We ran PBEsol on BaLaMn2S5 in P4/mmm (+0.75% isotropic strain within the (001) plane) and found that its unit cell dimension a is 4.713 Å, its length of lattice vector c is 8.769 Å, its density is 4.657 g/cm³, its ⟨dNN⟩ is 2.523 Å, its minimum distance from S to its nearest neighbors is 2.305 Å and its distance from sulfur to the furthest atom in its first coordination sphere is 2.376 Å.
When SnGe11Si2 in R3m (at 6 GPa) is calculated with r²SCAN, the unit cell dimension a is 3.936 Å, the length of lattice vector c is 67.63 Å, the density is 5.347 g/cm³, the ⟨dNN⟩ is 2.393 Å, the minimum distance from Ge to its nearest neighbors is 2.349 Å and the distance from germanium to the furthest atom in its first coordination sphere is 2.572 Å.
We ran r²SCAN on Ag5Cu3 in I4mm and found that its unit cell dimension a is 3.983 Å, its length of lattice vector c is 15.27 Å, its density is 10.01 g/cm³, its ⟨dNN⟩ is 2.668 Å, its minimum distance from Ag to its nearest neighbors is 2.607 Å and its distance from silver to the furthest atom in its first coordination sphere is 2.924 Å.
When CdHgZn2Te4 in Cm (+1% biaxial strain in the (001) plane) is calculated with r²SCAN, the unit cell dimension a is 15.08 Å, the unit cell dimension b is 4.521 Å, the length of lattice vector c is 7.681 Å, the density is 6.155 g/cm³, the ⟨dNN⟩ is 2.705 Å and the minimum distance from Cd to its nearest neighbors is 2.805 Å.
When RbRuO2 in C2/c (at p = 1.5 GPa) is calculated with r²SCAN, the unit cell dimension a is 7.298 Å, the unit cell dimension b is 9.336 Å, the length of lattice vector c is 5.051 Å, the density is 4.766 g/cm³, the ⟨dNN⟩ is 2.169 Å and the ⟨d⟩ from the O site to its 2 NNs is 1.950 Å.
When Ni3In2Bi in P6/mmm (+2.25% isotropic strain within the (0001) plane) is calculated with r²SCAN, the unit cell dimension a is 5.426 Å, the length of lattice vector c is 4.280 Å, the density is 9.351 g/cm³, the ⟨dNN⟩ is 2.662 Å, the minimum distance from Bi to its nearest neighbors is 2.713 Å and the distance from bismuth to the furthest atom in its first coordination sphere is 2.713 Å.
When Sc2Cr2CSi2 in C2/m (at 8 GPa) is calculated with r²SCAN, the unit cell dimension a is 10.16 Å, the unit cell dimension b is 3.431 Å, the length of lattice vector c is 6.591 Å, the density is 4.584 g/cm³, the ⟨dNN⟩ is 2.131 Å and the minimum distance from Cr to its nearest neighbors is 1.857 Å.
We ran PBEsol on HgGeSe in Pmn2_1 (+2.4% isotropic strain within the (001) plane) and found that its unit cell dimension a is 3.834 Å, its unit cell dimension b is 7.279 Å, its length of lattice vector c is 5.553 Å, its density is 7.547 g/cm³, its ⟨dNN⟩ is 2.753 Å and its minimum distance from Ge to its nearest neighbors is 2.600 Å.
We ran r²SCAN on ZrGe in Pnma (-0.75% biaxial strain in the (001) plane) and found that its unit cell dimension a is 7.047 Å, its unit cell dimension b is 3.885 Å, its length of lattice vector c is 5.433 Å, its density is 7.318 g/cm³, its ⟨dNN⟩ is 2.691 Å and its minimum distance from Ge to its nearest neighbors is 2.634 Å.
When TaW2Ti4Mo2 in C2/m is calculated with r²SCAN, the unit cell dimension a is 13.04 Å, the unit cell dimension b is 4.530 Å, the length of lattice vector c is 5.345 Å, the density is 10.56 g/cm³, the ⟨dNN⟩ is 2.682 Å and the interaxial angle β in the conventional cell is 111.8 °.
We ran r²SCAN on Sn7Si2C3 in P3m1 and found that its unit cell dimension a is 3.312 Å, its length of lattice vector c is 27.11 Å, its density is 5.954 g/cm³, its ⟨dNN⟩ is 2.353 Å, its minimum distance from Sn to its nearest neighbors is 2.102 Å and its distance from tin to the furthest atom in its first coordination sphere is 3.884 Å.
When TaMoRh2 in P4/mmm is calculated with r²SCAN, the unit cell dimension a is 2.790 Å, the length of lattice vector c is 23.27 Å, the density is 13.28 g/cm³, the ⟨dNN⟩ is 2.753 Å, the minimum distance from Ta to its nearest neighbors is 2.781 Å and the distance from tantalum to the furthest atom in its first coordination sphere is 2.806 Å.
When Nb3Si5C8 in P3m1 is calculated with r²SCAN, the unit cell dimension a is 3.182 Å, the length of lattice vector c is 21.60 Å, the density is 4.516 g/cm³, the ⟨dNN⟩ is 1.937 Å, the minimum distance from Si to its nearest neighbors is 1.878 Å and the distance from silicon to the furthest atom in its first coordination sphere is 1.956 Å.
We ran r2SCAN+D3(BJ) on C3H6O in P2_1/c and found that its unit cell dimension a is 9.233 Å, its unit cell dimension b is 4.040 Å, its length of lattice vector c is 8.841 Å, its density is 1.182 g/cm³, its ⟨dNN⟩ is 1.107 Å and its interaxial angle β in the conventional cell is 98.30 °. Measurements on it find a = 9.473, c = 8.983 Å (100 K, powder X-ray diffraction, on the paper's own axes).
When Pt8Cu3AgGa4 in Immm (at 10 GPa) is calculated with r²SCAN, the unit cell dimension a is 5.621 Å, the unit cell dimension b is 6.933 Å, the length of lattice vector c is 11.25 Å, the density is 16.20 g/cm³, the ⟨dNN⟩ is 2.604 Å and the minimum distance from Cu to its nearest neighbors is 2.578 Å.
When Pd5AuIn3 in P63/mcm (at 2.5 GPa) is calculated with r²SCAN, the unit cell dimension a is 7.873 Å, the length of lattice vector c is 5.604 Å, the density is 11.85 g/cm³, the ⟨dNN⟩ is 2.670 Å and the ⟨d⟩ from the In site to its 9 NNs is 2.793 Å.
We ran r²SCAN on MgSc2Ru in P4/mmm and found that its unit cell dimension a is 3.248 Å, its length of lattice vector c is 7.664 Å, its density is 4.421 g/cm³ and its ⟨dNN⟩ is 2.875 Å.
When USb2 in P4/nmm is calculated with PBEsol, the unit cell dimension a is 4.254 Å, the length of lattice vector c is 8.509 Å, the density is 10.39 g/cm³ and the ⟨dNN⟩ is 3.050 Å. Experiment gives it a = 4.27, c = 8.75 Å (Fe2As type, x-ray diffraction) and a density of 10.04 g/cm³ (tetragonal).
When TiS2 in R-3m (at p = 3 GPa) is calculated with r2SCAN+D3(BJ), the unit cell dimension a is 3.360 Å, the length of lattice vector c is 17.84 Å, the density is 3.198 g/cm³, the ⟨dNN⟩ is 2.397 Å, the minimum distance from Ti to its nearest neighbors is 2.397 Å and the distance from titanium to the furthest atom in its first coordination sphere is 2.397 Å. Measurements on TiS2 (P-3m1) at ambient pressure find a density of 3.22 g/cm³ (approximate).
When CoPtSi in P4/nmm (-0.75% uniaxial strain along [001]) is calculated with r²SCAN, the unit cell dimension a is 3.586 Å, the length of lattice vector c is 5.861 Å, the density is 12.43 g/cm³, the ⟨dNN⟩ is 2.291 Å, the minimum distance from Si to its nearest neighbors is 2.256 Å and the distance from silicon to the furthest atom in its first coordination sphere is 2.648 Å.
We ran r²SCAN on BaBF5 in Pmn2_1 and found that its unit cell dimension a is 4.985 Å, its unit cell dimension b is 8.471 Å, its length of lattice vector c is 4.467 Å, its density is 4.281 g/cm³ and its ⟨dNN⟩ is 1.768 Å.
We ran PBE+U on EuHgGe in Imm2 and found that its unit cell dimension a is 4.798 Å, its unit cell dimension b is 23.14 Å and its length of lattice vector c is 8.371 Å.
When TaRh2 in Pnma is calculated with r²SCAN, the unit cell dimension a is 5.476 Å, the unit cell dimension b is 4.014 Å, the length of lattice vector c is 8.220 Å, the density is 14.22 g/cm³, the ⟨dNN⟩ is 2.657 Å and the shortest distance between rhodium and a neighbouring atom is 2.656 Å.
We ran r²SCAN on Ta4Rh in I4/m (+3% isotropic strain within the (001) plane) and found that its unit cell dimension a is 7.398 Å, its length of lattice vector c is 3.204 Å, its density is 15.65 g/cm³, its ⟨dNN⟩ is 2.817 Å, its minimum distance from Ta to its nearest neighbors is 2.817 Å and its distance from tantalum to the furthest atom in its first coordination sphere is 2.855 Å.
When ThPb in P4/mmm is calculated with r²SCAN, the unit cell dimension a is 3.638 Å, the length of lattice vector c is 4.550 Å, the density is 12.11 g/cm³, the ⟨dNN⟩ is 3.434 Å and the shortest distance between lead and a neighbouring atom is 3.434 Å. Experiment gives ThPb (tetragonal, related to α-ThSi2, I41/amd) a density of 12.51 g/cm³ (X-ray density, X-ray powder diffraction).
We ran HSE06+D3 on C6H6N4O2 in P-1 and found that its unit cell dimension a is 5.025 Å, its unit cell dimension b is 7.034 Å, its length of lattice vector c is 10.08 Å, its density is 1.665 g/cm³, its ⟨dNN⟩ is 1.150 Å and its minimum distance from N to its nearest neighbors is 1.011 Å. Experimentally, C6H6N4O2 (P-1) has a = 5.025, b = 7.098, c = 10.12 Å (single crystal, 153 K, single-crystal diffraction, on the paper's own axes).
We ran HSE06 on CsCaBiBr6 in P-31c and found that its unit cell dimension a is 7.533 Å, its length of lattice vector c is 16.12 Å, its density is 3.612 g/cm³ and its ⟨dNN⟩ is 2.967 Å.
When Sc4PSeS2 in P2/m (-2% isotropic strain within the (100) plane) is calculated with r²SCAN, the unit cell dimension a is 6.568 Å, the unit cell dimension b is 3.667 Å, the length of lattice vector c is 6.422 Å, the density is 4.010 g/cm³, the ⟨dNN⟩ is 2.599 Å and the minimum distance from Se to its nearest neighbors is 2.704 Å.
We ran r²SCAN on NaLiB2C2 in P-6m2 and found that its unit cell dimension a is 2.774 Å, its length of lattice vector c is 30.60 Å, its density is 2.461 g/cm³, its ⟨dNN⟩ is 1.899 Å, its minimum distance from Li to its nearest neighbors is 2.365 Å and its distance from lithium to the furthest atom in its first coordination sphere is 2.371 Å.
We ran r²SCAN on Mg2Ag3Cd3 in P-6m2 (ε_[1-100] = +1.6%, uniaxial) and found that its unit cell dimension a is 6.103 Å, its length of lattice vector c is 4.775 Å, its density is 7.728 g/cm³, its ⟨dNN⟩ is 2.956 Å, its minimum distance from Mg to its nearest neighbors is 2.946 Å and its distance from magnesium to the furthest atom in its first coordination sphere is 3.063 Å.
We ran r²SCAN on Pt2CuAl4 in R-3m and found that its unit cell dimension a is 4.222 Å, its length of lattice vector c is 20.55 Å, its density is 8.821 g/cm³ and its ⟨dNN⟩ is 2.541 Å.
We ran HSE06+D3 on C6H6BFO2 in P21/c (+2% biaxial strain in the (010) plane) and found that its unit cell dimension a is 5.732 Å, its unit cell dimension b is 4.928 Å, its length of lattice vector c is 22.49 Å, its density is 1.463 g/cm³, its ⟨dNN⟩ is 1.128 Å and its minimum distance from F to its nearest neighbors is 1.356 Å.